Simulation summary

## K4HgP2 (R-3m)
B3LYP results
computed band gap: 2.05 eV

## monoclinic Co$_2$Pt$_2$Ni$_3$ (No. 12), ε_[010] = +1.6%, uniaxial
HSE03 results
computed band gap: 0.00 eV

## tetragonal Be$_4$ZnTe$_5$ (No. 119)
HSE06 results
computed band gap: 2.61 eV

## monoclinic SnGa$_4$Te$_7$ (No. 7)
SCAN results
computed band gap: 1.27 eV

## orthorhombic BaPb$_4$S$_5$ (No. 71)
sX-LDA results
computed band gap: 1.26 eV

## monoclinic C$_{30}$H$_{10}$F$_6$N$_2$O$_4$S$_2$ (No. 14), P = 4 GPa
HISS results
computed band gap: 1.39 eV

## Ru2NiCuAl6 (Amm2)
HSE06 results
computed band gap: 0.00 eV

## trigonal Mg$_3$Cd$_2$HgSe$_6$ (No. 156)
PBEsol0 results
computed band gap: 2.18 eV

## monoclinic Rh$_5$Ge (No. 12), P = 3 GPa
r²SCAN results
computed band gap: 0.00 eV

## monoclinic Y$_4$SiO$_8$ (No. 12), P = 1.5 GPa
PBEsol results
computed band gap: 3.48 eV

## tetragonal Cu$_2$InGaTe$_4$ (No. 121)
HSE06 results
computed band gap: 0.80 eV
measured: Cu2InGaTe4 (alloy, I-42d): band gap = 1.27 eV (film, optical absorption)

## tetragonal CdHfN$_2$ (No. 141)
RS-DDH results
computed band gap: 1.32 eV

## CaBi2ZrO6 (R3)
PBEsol results
computed band gap: 3.14 eV

## SnZnSe2 (P3m1), at 2 GPa
evGW@r2SCAN results
computed band gap: 0.73 eV

## orthorhombic Zr$_3$TiNb$_2$Ge$_4$ (No. 38), +6.75% [001]/[010] shear strain
r²SCAN results
computed band gap: 0.00 eV

## LaLiCdAs2 (P3m1)
WC results
computed band gap: 0.78 eV